Calculations on Li4NH (I4_1/a, tetragonal) (+2% isotropic strain within the (100) plane) with r²SCAN yield a volume of 10 Å³/atom. When unstrained Li4NH (I41/a) is measured, the volume is 9.79 Å³/atom (293 K, diffraction).
With GGA-PBEsol, we obtain for SiCO4 (C2, monoclinic) (5 GPa) (remark: doubtful) a directionally averaged hole effective mass (harmonic mean) of 6.022 mₑ.
With PBE+D3(BJ), we obtain for VOF3 (Pnc2, orthorhombic) (+1.5% isotropic strain within the (100) plane) a cell parameter a of 4.868 Å, a unit cell dimension b of 4.998 Å, a c-axis length of 11.67 Å, a ρ of 2.900 g/cm³, a mean distance to the closest neighbouring atom of 1.777 Å and a distance from fluorine to the closest atom in its first coordination shell of 1.722 Å. As measured, unstrained VOF3 (phase not stated) has a density of 2.459 g/cm³ (293 K, pycnometry).
With GGA-PBEsol, we obtain for L12 Cu3Au (Pm-3m) a frequency of the lowest Γ-point optical mode (negative values denote imaginary frequencies) of 135.5 cm-1.
With SevenNet-0 (machine-learned potential), we obtain for YCu (Pm-3m, cubic) (lattice fixed to that of YRh) (remark: without LO-TO splitting) a highest optical phonon frequency at Γ of 113 cm-1.
Calculations on WMo2S6 (Cm, monoclinic) (under uniaxial strain of -1.5% in the [010] direction) with HSE06@PBE yield a theoretical band gap of 1.3 eV.
With GGA-PBEsol, we obtain for W2RhCo5 (Amm2, orthorhombic) a volume of 12 Å³/atom.
With GGA-PBEsol, we obtain for a nanosheet of ordered GaSe0.5S0.5 (biaxial in-plane strain ε = -1%) (remark: doubtful) an electron affinity of 3.8 eV.